spinel CoNi2S4 (Fd-3m): theory against experiment

Band gap: lab: 0 eV (spinel, metallic, no gap) | calculated: r²SCAN 0.00 eV; DFT-LDA 0.00 eV; GGA-PBE 0.00 eV; GGA-PBEsol 0.00 eV
Lattice constant a: lab: 9.43 Å (siegenite, spinel type); 9.424 Å (X-ray and neutron powder diffraction) | calculated: GGA-PBEsol 9.24 Å